Simulation summary

PET-MAD-S 1.6 (machine-learned potential) gives tetragonal TaPt2 (I4/mmm) a stiffness matrix element C44 of 92.64 GPa and a Hill-averaged Poisson ratio of 0.387.
MACE-MPA-0 (machine-learned potential) predicts that NbPd3Zn2 (P4/mmm) has a stiffness matrix element C44 of 87.66 GPa, a Hill-averaged Poisson ratio of 0.321, an aggregate compressional wave velocity V_P of 4.852 km s⁻¹, a polycrystalline shear wave velocity of 2.493 km s⁻¹ and a Debye characteristic temperature from elastic data of 336.3 K.
SevenNet-0 (machine-learned potential) gives rhombohedral BaHfAs2 (R-3m) a stiffness matrix element C44 of 31.07 GPa, a Hill-averaged Poisson ratio of 0.323, an aggregate compressional wave velocity V_P of 3.541 km s⁻¹, a polycrystalline shear wave velocity of 1.810 km s⁻¹ and a Debye characteristic temperature from elastic data of 200.5 K.
optPBE-vdW predicts that tetragonal Ba2SrNBi (P4/mmm) has a stiffness matrix element C44 of 32.85 GPa, a Hill-averaged Poisson ratio of 0.205, an aggregate compressional wave velocity V_P of 3.610 km s⁻¹, a polycrystalline shear wave velocity of 2.199 km s⁻¹ and a Debye characteristic temperature from elastic data of 226.2 K.
MACE-MPA-0 (machine-learned potential) predicts that hexagonal ordered Nb2In0.5Al0.5C (P-6m2) has a stiffness matrix element C44 of 87.05 GPa, a Hill-averaged Poisson ratio of 0.271, an aggregate compressional wave velocity V_P of 6.109 km s⁻¹, a polycrystalline shear wave velocity of 3.426 km s⁻¹ and a Debye characteristic temperature from elastic data of 455.0 K.
MACE-MPA-0 (machine-learned potential) predicts that Hf4CuGeN2 (P-6m2) has a stiffness matrix element C44 of 60.33 GPa, a Hill-averaged Poisson ratio of 0.327, an aggregate compressional wave velocity V_P of 4.327 km s⁻¹, a polycrystalline shear wave velocity of 2.192 km s⁻¹ and a Debye characteristic temperature from elastic data of 295.3 K.
r2SCAN predicts that half-Heusler HfIrSb has a stiffness matrix element C44 of 83.96 GPa, a Hill-averaged Poisson ratio of 0.300, an aggregate compressional wave velocity V_P of 4.599 km s⁻¹, a polycrystalline shear wave velocity of 2.459 km s⁻¹ and a Debye characteristic temperature from elastic data of 297.5 K.
HSE06 predicts that cubic Zr2MoPt (Fm-3m) has a stiffness matrix element C44 of 72.23 GPa, a Hill-averaged Poisson ratio of 0.297, an aggregate compressional wave velocity V_P of 5.204 km s⁻¹, a polycrystalline shear wave velocity of 2.797 km s⁻¹ and a Debye characteristic temperature from elastic data of 353.9 K.
PET-OMat-S (machine-learned potential) predicts that tetragonal Mo4Ag (I4/m) has a stiffness matrix element C44 of 72.19 GPa, a Hill-averaged Poisson ratio of 0.353, an aggregate compressional wave velocity V_P of 5.329 km s⁻¹, a polycrystalline shear wave velocity of 2.539 km s⁻¹ and a Debye characteristic temperature from elastic data of 336.1 K.
PBEsol gives Sc2AgSn (Fm-3m) a stiffness matrix element C44 of 56.96 GPa and a Hill-averaged Poisson ratio of 0.342.
PET-OMAD-S+D3(BJ) (machine-learned potential) predicts that tetragonal ordered Mg0.5Cd0.25Zn0.25S (I-42m) has a stiffness matrix element C44 of 27.09 GPa, a Hill-averaged Poisson ratio of 0.368, an aggregate compressional wave velocity V_P of 5.160 km s⁻¹, a polycrystalline shear wave velocity of 2.356 km s⁻¹ and a Debye characteristic temperature from elastic data of 284.2 K.
MACE-MPA-0+D3(BJ) (machine-learned potential) gives trigonal TiZr2S3Se3 (P3m1) a stiffness matrix element C44 of 7.10 GPa and a Hill-averaged Poisson ratio of 0.281.
MACE-MPA-0 (machine-learned potential) gives tetragonal Ti5Ru3 (P4/mmm) a stiffness matrix element C44 of 64.85 GPa, a Hill-averaged Poisson ratio of 0.308, an aggregate compressional wave velocity V_P of 6.317 km s⁻¹, a polycrystalline shear wave velocity of 3.325 km s⁻¹ and a Debye characteristic temperature from elastic data of 449.2 K.
LDA predicts that trigonal ordered Ga0.75Al0.25As0.5Sb0.5 (P3m1) has a stiffness matrix element C44 of 29.91 GPa, a Hill-averaged Poisson ratio of 0.260, a Vickers hardness predicted by an empirical model of 5.457 GPa, an aggregate compressional wave velocity V_P of 4.618 km s⁻¹, a polycrystalline shear wave velocity of 2.630 km s⁻¹ and a Debye characteristic temperature from elastic data of 297.6 K.
PET-OMAD-S (machine-learned potential) gives Hf2Ta3VC6 (P3m1) a stiffness matrix element C44 of 214.1 GPa, a Hill-averaged Poisson ratio of 0.236, an aggregate compressional wave velocity V_P of 6.333 km s⁻¹, a polycrystalline shear wave velocity of 3.721 km s⁻¹ and a Debye characteristic temperature from elastic data of 553.0 K.
When MgTiO3 (R-3) is measured, the longitudinal speed of sound is 8.38 km/s (ilmenite structure, polycrystal), the transverse speed of sound is 4.49 km/s (ilmenite structure, polycrystal) and the Debye temperature is 687 K (from elastic constants, from the density and sound velocities measured by Liebermann). PET-OMAD-S (machine-learned potential) gives geikielite (magnesium titanate) a stiffness matrix element C44 of 82.14 GPa, a Hill-averaged Poisson ratio of 0.278, an aggregate compressional wave velocity V_P of 8.535 km s⁻¹, a polycrystalline shear wave velocity of 4.733 km s⁻¹ and a Debye characteristic temperature from elastic data of 724.0 K.
PET-OMat-S+D3(BJ) (machine-learned potential) gives Mg4ZnO5 (I4/mmm) a stiffness matrix element C44 of 127.5 GPa, a Hill-averaged Poisson ratio of 0.222, an aggregate compressional wave velocity V_P of 8.629 km s⁻¹, a polycrystalline shear wave velocity of 5.157 km s⁻¹ and a Debye characteristic temperature from elastic data of 802.9 K.
PET-OMat-S (machine-learned potential) gives In5As4Sb (I-4) a stiffness matrix element C44 of 31.59 GPa, a Hill-averaged Poisson ratio of 0.280, a Vickers hardness predicted by an empirical model of 3.563 GPa, an aggregate compressional wave velocity V_P of 3.800 km s⁻¹, a polycrystalline shear wave velocity of 2.102 km s⁻¹ and a Debye characteristic temperature from elastic data of 222.0 K.
PET-OMat-S (machine-learned potential) predicts that tetragonal Ti3ReAu2 (P4/mmm) has a stiffness matrix element C44 of 71.80 GPa, a Hill-averaged Poisson ratio of 0.334, an aggregate compressional wave velocity V_P of 4.388 km s⁻¹, a polycrystalline shear wave velocity of 2.193 km s⁻¹ and a Debye characteristic temperature from elastic data of 286.8 K.
SevenNet-l3i5 (machine-learned potential) predicts that TaPd (P4/mmm) has a stiffness matrix element C44 of 66.91 GPa, a Hill-averaged Poisson ratio of 0.398, an aggregate compressional wave velocity V_P of 4.287 km s⁻¹, a polycrystalline shear wave velocity of 1.767 km s⁻¹ and a Debye characteristic temperature from elastic data of 234.0 K.
PBEsol gives tetragonal ordered BaSr0.5Ca0.5Sb (P-4m2) a stiffness matrix element C44 of 3.55 GPa, a Hill-averaged Poisson ratio of 0.362, an aggregate compressional wave velocity V_P of 2.894 km s⁻¹, a polycrystalline shear wave velocity of 1.347 km s⁻¹ and a Debye characteristic temperature from elastic data of 135.3 K.
SevenNet-l3i5 (machine-learned potential) predicts that tetragonal MoPt2Co (P4/mmm) has a stiffness matrix element C44 of 126.7 GPa, a Hill-averaged Poisson ratio of 0.311, an aggregate compressional wave velocity V_P of 4.716 km s⁻¹, a polycrystalline shear wave velocity of 2.472 km s⁻¹ and a Debye characteristic temperature from elastic data of 338.6 K.
PBEsol predicts that tetragonal Pd4AuGaP (P4/mmm) has a stiffness matrix element C44 of 43.58 GPa, a Hill-averaged Poisson ratio of 0.371, an aggregate compressional wave velocity V_P of 4.679 km s⁻¹, a polycrystalline shear wave velocity of 2.120 km s⁻¹ and a Debye characteristic temperature from elastic data of 289.1 K.
PET-MAD-S 1.6 (machine-learned potential) gives tetragonal CaTiGa (P4/nmm) a stiffness matrix element C44 of 33.74 GPa, a Hill-averaged Poisson ratio of 0.260, an aggregate compressional wave velocity V_P of 5.431 km s⁻¹, a polycrystalline shear wave velocity of 3.091 km s⁻¹ and a Debye characteristic temperature from elastic data of 359.9 K.